B4C (boron carbide) (#8) | revPBE+D3 | v_L: 14.1 km/s | shear wave velocity: 8.85 km/s | Θ_D: 1503 K; vs measured: B4C (R-3m): transverse speed of sound = 8.9 km/s (polycrystal, ultrasonic), Debye temperature = 1370 K (calorimetric); B4C (rhombohedral, R-3m): longitudinal speed of sound = 13800 m/s (300 K, near B4C)
PtTe (#166) | RPBE | v_L: 2.23 km/s | shear wave velocity: 1.22 km/s | Θ_D: 128 K